Benchmark for Ca2(BO3)Cl (P21/c)

Volume: calculated: r2SCAN meta-GGA 14.88 Å³/atom | expt.: 14.96 Å³/atom (diffraction)